First-principles data

Within HSE06, Ti₂NbMo₃ (space group C2) is found to have a density of states within about 0.4 eV of the Fermi level of 0.651 states/eV per atom. Within HSE06, an arsenic atom occupying a tellurium lattice site (4-fold site) in AuInTe₂ (space group P2₁) (substitution level 1/16) is found to have a calculated widest gap near the Fermi level of 0.352 eV and a calculated gap between filled and empty levels of 0.000 eV. Within LDA, a neutral lead vacancy (site 1 of 3) in Pb₃Cd₃S₄Se₂ (space group Cm) (36-atom supercell, elemental reference states) is found to have a formation energy of 2.1 eV. Within LDA, the TaMoN (110) surface (space group P4/nmm) (10.8 Å thick) is found to have a density of states within about 0.2 eV of the Fermi level of 0.391 states/eV per atom. Within vdW-DF, the (110) surface of PtNi2CuAl4 (space group P4mm) (10.3 Å film) is found to have a work function of 4.5 eV. Within PBEsol, the LaPdAgSn₂ (100) surface (space group P4/nmm) (9.1 Å thick) is found to have a work function of 4.1 eV. Within BEEF-vdW, Sc₆RuIr₄ (space group Immm) is found to have a density of states within about 0.4 eV of the Fermi level of 0.472 states/eV per atom and an energy of mixing from Sc6Ir5 and Sc6Ru5 in the Immm structure of -8.514 meV/atom. Within PBEsol+DMFT, CrFeIr₂ (space group Pmm2) is found to have a largest lasting moment of a d shell in the paramagnet of 0.445 μB and a largest instantaneous moment of a d shell of 2.028 μB. the PtAu₅ (010) surface (space group Cmmm) (17.9 Å thick) was studied in HSE06, where its calculated band gap equals 0.0 eV. A neutral Ta vacancy (site 3 of 3) in Ta5Cr (space group Cmmm) (24-atom cell) was studied in r2SCAN, where its mean outward shift of the defect site's first shell of neighbours equals -0.027 Å and its largest shift of a host atom equals 0.127 Å. O substituting for N in epsilon-Ti2N (space group P42/mnm) (1 in 8) was studied in PBEsol, where its density of states within about 0.4 eV of the Fermi level equals 0.505 states/eV per atom. Within r2SCAN, a cobalt atom occupying an iron lattice site in LaCrFeP₂ (space group I4̄m2) (substitution level 1/5) (remark: doubtful) is found to have a lattice constant a of 3.766 Å, a lattice constant c of 11.95 Å, a mean distance from the doped site to its 4 nearest neighbours of 2.243 Å and a change in volume per atom of 0.104 %. Within r2SCAN+SOC, Zr₆PdIn (space group Pm3̄) is found to have a density of states within about 0.4 eV of the Fermi level of 1.016 states/eV per atom. A neutral S vacancy (site 3 of 4) in W2S2SeTe (space group P3m1) (36-atom cell) was studied in HSE06, where its net spin moment of the cell equals 0.000 μB and its largest spin moment on one atom equals 0.000 μB. the ZnAl₂Se₄ (101) surface (space group I4̄2m) (4.9 Å thick) was studied in vdW-DF2, where its ionization potential equals 6.4 eV. the Mg₂NiAg (110) surface (space group P4/mmm) (6.5 Å thick) was studied in mBEEF (remark: doubtful), where its density of states within about 0.2 eV of the Fermi level equals 0.462 states/eV per atom. Within r2SCAN, MnFe₅PtNi (space group Amm2) is found to have a calculated band gap of 0.0 eV. the Zr₄RuAlC₂ (112̄0) surface (space group P6̄m2) (4.9 Å thick) was studied in r2SCAN, where its density of states within about 0.2 eV of the Fermi level equals 0.807 states/eV per atom. Within r2SCAN, Sc2IrInO8 (space group Cmmm) is found to have a lattice constant a of 6.635 Å, a lattice constant b of 6.752 Å and a lattice constant c of 6.466 Å. A bismuth atom occupying a tin lattice site (next to 2 Ge and 2 Sn) in Sn₂GeSi (space group I2₁2₁2₁) (substitution level 1/16) was studied in LDA (remark: doubtful), where its substitution energy equals 0.6 eV. A gold atom occupying a lead lattice site in PbSe₂ (space group I4/mcm) (substitution level 1/8) was studied in PBEsol, where its lattice constant c equals 7.781 Å, its mean distance from the doped site to its 8 nearest neighbours equals 3.076 Å and its change in volume per atom equals -1.433 %. Neutral copper on the zinc site (4-fold site) in Ca₂Cu₄Zn₃Al (space group P4̄m2) (30-atom supercell, elemental reference states) was studied in r2SCAN, where its formation energy equals 0.4 eV. A neutral tellurium vacancy (site 2 of 2) in Ag₅BiTe₆ (space group C2/m) (supercell size: 36 atoms) was studied in LDA (remark: doubtful: the cells may differ in a second way, such as a distortion that only some of them made, so their differences needn't come from the stated change), where its density of states within about 0.4 eV of the Fermi level equals 0.474 states/eV per atom. Within r2SCAN, YbAsO₄ (space group I4₁/amd) is found to have a volume of 13 Å³/atom. In experiments on it, the volume is 12.64 Å³/atom (293 K, diffraction).